compound; space group; case; theory; remark; result; measured
LiAgCrO4; I-4; +3.6% uniaxial strain along [001], other dimensions held; r2SCAN; -; "median energy of the optical transitions 4.587 eV; energy relative to the unstrained cell 3.391 meV/atom; uniaxial stress, positive in tension 2.315 GPa"; -
LaSH; P6̄m2; -; PBEsol; -; hole mass (harmonic mean over directions) 0.404 m_e; -
rock-salt lead sulphide; -; +0.5% biaxial strain in the (110) plane; r2SCAN; without LO-TO splitting; top optical phonon 48 cm⁻¹; unstrained PbS (Fm-3m): highest zone-centre phonon 65.04 cm⁻¹ (300 K, zone-centre TO phonon)
ZrLi₂Cs₂Se₄; C222; -; SevenNet-0+D3(BJ) (machine-learned potential); without LO-TO splitting; top optical phonon 393 cm⁻¹; -
RbCdCl2Br; P4/mmm; -1% uniaxial strain along [001]; PBEsol; -; mean electron mass 0.21 electron masses; -
Zn₆IrEuBa; P3m1; -; PBEsol; -; volume 19.2 Å³ per atom; -
Sc4RhCo3; P4/mmm; -; PBEsol; -; calculated band gap 0.00 eV; -
Al₄Ga₃InAs₈; C2; at 4.5 GPa; PBEsol; -; calculated band gap 0.97 eV; -